At the hybrid DFT (HSE06) level, Th3AsN3 (R-3) shows a calculated band gap E_g of 1.00 eV. At the hybrid DFT (HSE06) level, CsPmTe2 (R-3m) (remark: 4f levels left out) shows a calculated band gap E_g of 1.88 eV. At the DFT (r2SCAN) level, Al5C3N (P6_3mc) shows a calculated band gap E_g of 1.15 eV. Measurements on Al5C3N (alloy, P63/mmc) find a band gap of 2.2 eV. According to hybrid DFT (HSE06), Ta2Co2AlSb (I-42d) has a calculated band gap E_g of 1.37 eV. At the hybrid DFT (HSE06) level, ScAs2I9 (P1) shows a calculated band gap E_g of 2.80 eV. At the r2SCANh level, Ag16BiTa15O48 (R-3) shows a calculated band gap E_g of 2.72 eV. At the DFT (r2SCAN) level, Li13W15N28 (R3) shows a calculated band gap E_g of 0.00 eV. At the HSEsol level, LuMg2AuO4 (P-3m1) shows a calculated band gap E_g of 3.31 eV. According to DD-r2SCANH with spin-orbit coupling, BeGa2O4 (Pnma) has a calculated band gap E_g of 6.86 eV. At the r2SCAN+D4 level, boron nitride (P-62c) shows a calculated band gap E_g of 4.61 eV. In experiments on BN (hexagonal, P63/mmc), the band gap is 6.5 eV (approximate value). According to HSE06 with spin-orbit coupling, C4N5S3 (P21/c) has a calculated band gap E_g of 0.58 eV. According to hybrid DFT (HSE06), SrLaZnTaO6 (Pc) has a calculated band gap E_g of 5.67 eV.